When orthorhombic ordered Si₀.₅Ge₀.₅ [Amm2] is calculated with GFN1-xTB (tight binding), the average volume per atom is 23.1 Å^3/atom.

We ran Tersoff (force field) on cubic ordered Si₀.₁₂₅Ge₀.₈₇₅ [P4̄3m] ((001) in-plane biaxial strain of -0.5%) and found that its average volume per atom is 22.1 Å^3/atom.

We ran DFT-PBE on Li2BiNbO6 [R-3] (+0.5% biaxial strain in the (0001) plane) and found that its average volume per atom is 11.6 Å^3/atom.

When tetragonal Ag1 In3 [I4/mmm] ((001) in-plane biaxial strain of -1%) is calculated with DFT (LDA), the average volume per atom is 21.7 Å^3/atom.

When tetragonal K1 Mg1 P1 [P4/nmm] is calculated with PW91, the average volume per atom is 25.5 Å^3/atom.

We ran DFT-PBEsol on GeSi9C2 [Cm] (+3% biaxial strain in the (010) plane) and found that its average volume per atom is 17.1 Å^3/atom.

When tetragonal O4 Ti1 V1 [I4̄m2] is calculated with DFT-PBE, the average volume per atom is 11.3 Å^3/atom.

We ran DFT (LDA) on HfTaSi4 [Pmma] and found that its average volume per atom is 15.1 Å^3/atom.

We ran DFT-PBEsol on monoclinic O4 Ru1 Ti1 [P2₁/c] (at a pressure of 10 GPa) and found that its average volume per atom is 9.2 Å^3/atom.

When kyanite (Al₂SiO₅) (+1.5% [001] uniaxial strain) is calculated with DFT (r2SCAN), the average volume per atom is 9.2 Å^3/atom. As measured, unstrained Al2SiO5 (P-1) has a volume of 9.19 Å³/atom (diffraction).

We ran PBE+D3(BJ) on 4H-SnS₂ ((0001) in-plane biaxial strain of -1.6%) and found that its average volume per atom is 22.2 Å^3/atom.

When tetragonal ordered Ge₀.₇₅Si₀.₂₅ [P4̄m2] (+1% [001] uniaxial strain) is calculated with DFT (r2SCAN), the average volume per atom is 22.3 Å^3/atom.

We ran MACE-MPA-0 (machine-learned potential) on Zn3SSe2 [P-3m1] and found that its average volume per atom is 18.4 Å^3/atom.

We ran DFT (LDA) on rhombohedral Cl2 Zn1 [R3̄m] and found that its average volume per atom is 19.6 Å^3/atom. Experiment gives Cl2 Zn1 (P21/c) a volume of 25.33 Å³/atom (diffraction).

We ran DFT-PBE on tetragonal Cd2 S3 Zn1 [I4̄m2] ((001) in-plane biaxial strain of -1.5%) and found that its average volume per atom is 23.6 Å^3/atom.

We ran DFT-PBE on hexagonal LaCl₃ ((0001) in-plane biaxial strain of +1.2%) and found that its average volume per atom is 27.7 Å^3/atom.

When MgBi2O6 [P42/mnm] is calculated with DFT (r2SCAN), the average volume per atom is 12.8 Å^3/atom.

We ran DFT (r2SCAN) on orthorhombic Al2 Lu1 O6 Y1 [Imm2] and found that its average volume per atom is 10.0 Å^3/atom.

We ran DFT-PBEsol on orthorhombic La₂Ti₂O₇ [Cmc2₁] (-1.2% [010] uniaxial strain) and found that its average volume per atom is 12.4 Å^3/atom. In the lab, unstrained La2Ti2O7 (P21) shows a volume of 12.65 Å³/atom (diffraction).

When trigonal Al1 Ga1 N1 P1 [P3m1] is calculated with DFT-PBE, the average volume per atom is 15.5 Å^3/atom.

We ran PET-OMat-S (machine-learned potential) on In2AlPAs2 [Imm2] and found that its average volume per atom is 26.3 Å^3/atom.

We ran DFT-PBE on rock-salt WC and found that its average volume per atom is 10.4 Å^3/atom. When WC (P-6m2) is measured, the volume is 10.38 Å³/atom (300 K, diffraction).

When VNbO4 [Pmma] is calculated with DFT (r2SCAN), the average volume per atom is 17.6 Å^3/atom.

When tetragonal Mo1 S8 Zr1 [P422] is calculated with DFT (LDA), the average volume per atom is 18.0 Å^3/atom.